Compound & Symmetry & System & Functional & Remark & Result & lab value \\
\hline
rock-salt holmium bismuthide & - & - & r2SCAN & - & ρ$_{calc}$ 10.05 g/cm3; energy relative to competing phases -287 meV/atom; total DOS at the Fermi energy 0.11 per eV per atom & - \\
AcBO$_3$ & No. 186 & - & r2SCAN & - & magnetic moment 0.00 μB/atom & - \\
intermetallic Ca$_3$Pt & No. 182 & - & r2SCAN & - & heat of formation -0.61 eV/atom & - \\
sodium cobalt aluminum oxide (Na$_2$CoAlO$_4$) & No. 10 & - & the Bethe-Salpeter equation (on r2SCAN's bands) & - & lowest singlet exciton binding energy from the Bethe–Salpeter equation 2.163 eV; energy of the first bright exciton relative to the lowest singlet exciton 1486 meV; E(first non-dark singlet) − E(S$_1$) 1478 meV; singlet–triplet exchange splitting of the lowest exciton 714.8 meV & - \\
PdPb & Pm-3m & wavelength: 800, thickness: 10 & PBEsol & - & chroma C* 18; solar absorptance α$_s$ (flat surface) 30 %; T$_{vis}$ (10 nm film) 36 %; hyperbolic window width ΔE 0.00 eV & - \\
C$_3$H$_3$O$_3$N$_3$ & No. 155 & - & the Bethe-Salpeter equation (on r2SCAN's bands) & - & lowest singlet exciton binding energy from the Bethe–Salpeter equation 3.017 eV; energy of the first bright exciton relative to the lowest singlet exciton 1448 meV; singlet–triplet exchange splitting of the lowest exciton 351.9 meV & - \\
LaBi$_2$O$_4$Cl & No. 123 & - & r2SCAN & - & ρ$_{calc}$ 7.62 g/cm3; energy relative to competing phases -38 meV/atom; cohesive energy 4.82 eV/atom & - \\
Yb$_3$Ag$_3$Ge$_2$As & No. 189 & - & r2SCAN & - & site magnetic moment (max.) 0.36 μB; volume magnetization μ$_{0M}$ 0.08 T; spin polarization ratio at the Fermi energy (absolute value) 76 %; energy advantage of parallel spin alignment over the best alternative arrangement 4 meV per magnetic atom & - \\
potassium copper beryllium chloride (KCuBeCl$_4$) & No. 82 & - & r2SCAN & - & optical dielectric constant 2.75; lowest optical phonon frequency 48 cm⁻¹; maximum zone-center phonon frequency with LO-TO splitting 568 cm⁻¹; frequency of Cu vibrating in phase with its periodic images 106 cm⁻¹ & - \\
lithium nickel oxide (LiNiO$_2$) & No. 12 & - & r2SCAN & the magnetic order is undecided & magnetic moment 0.25 μB/atom & - \\
intermetallic Co$_2$MnSn & No. 225 & double counting: fixed, kelvin: 600 & PBEsol+DMFT at 600 K with a fixed double counting & - & magnetic-ion PDOS normalized to the total DOS at the poorer DMFT gap edge (0 when the gap is absent or determined by a wide band) 0.0 % & - \\
AlGeS$_3$ & No. 148 & - & r2SCAN+D4 & - & mean atomic volume 19.9 Å³/atom & - \\
SrSiHF$_7$ & No. 1 & gap: G0W0 & the Bethe-Salpeter equation (on r2SCAN's bands) & - & lowest singlet exciton binding energy from the Bethe–Salpeter equation 1.765 eV; energy of the first bright exciton relative to the lowest singlet exciton 489 meV; E(first non-dark singlet) − E(S$_1$) 229 meV; total oscillator strength of the lowest bright exciton 0.32 per nm³; oscillator strength of the first bright exciton along its strongest polarization direction 1.0 per nm³ & - \\
barium bismuth fluoride (Ba$_2$BiF$_4$) & No. 160 & - & r2SCAN+rVV10 & - & computed minimum direct band gap 1.00 eV & - \\
rubidium calcium silver telluride (RbCaAg$_2$Te$_4$) & No. 107 & - & isotropic Eliashberg theory in PBEsol & - & isotropic Eliashberg T$_c$ 0.0 K & - \\
sodium thallium fluoride (Na$_3$TlF$_6$) & No. 14 & - & HSE06 & - & computed E$_g$ 5.56 eV & - \\
intermetallic Zn$_2$Al & No. 65 & - & PBEsol, quasi-harmonic to first order & - & α$_L$ (directional mean, 300 K, PBEsol) 24.0 ×10⁻⁶ K⁻¹; Grüneisen γ (PBEsol, 300 K) 2.27 & - \\
palladium arsenide (Pd$_6$As) & No. 123 & - & r2SCAN, from the optical spectrum & - & intraband plasma energy ħω_p 4.76 eV & - \\
NaAs4O6Br & P6/mmm & - & r2SCAN+rVV10 & - & mean atomic volume 17.1 Å³/atom & NaAs4O6Br (Pnma): volume = 16.65 Å³/atom (diffraction) \\
intermetallic PdAu$_2$ & No. 63 & - & anisotropic Eliashberg theory in PBEsol & - & superconducting critical temperature T$_c$ (anisotropic Migdal–Eliashberg) 0.0 K & - \\
Mn2Ga2S5 & P-3m1 & - & r2SCAN+rVV10 & - & mean atomic volume 19.7 Å³/atom & - \\
BaZrTeS2 & P4/nmm & - & r2SCAN+rVV10 & - & heat of formation -1.84 eV/atom & - \\
potassium sodium telluride (KNaTe) & No. 62 & - & r2SCAN+rVV10 & - & orientationally averaged coefficient of linear thermal expansion α$_L$ at 300 K from fully quasiharmonic r²SCAN calculations 30.8 ×10⁻⁶ K⁻¹; fraction of the positive contribution to thermal expansion canceled by modes with negative Grüneisen parameters at 300 K (r2SCAN) 0.0 %; adiabatic compression heating coefficient at 300 K calculated with r²SCAN including dispersion 19.9 K/GPa & - \\
α-sodium metavanadate & No. 15 & - & r2SCAN+rVV10 & - & orientation-averaged dn/dp 15.25 10⁻³ per GPa; maximum stress-optic coefficient 16.39 per TPa; maximum acousto-optical figure of merit n⁶p²/(ρv³) for longitudinal sound waves 11.4 10⁻¹⁵ s³/kg; maximum Brillouin figure of merit n⁷p²/(ρv) 399 10⁻⁹ m² s/kg & - \\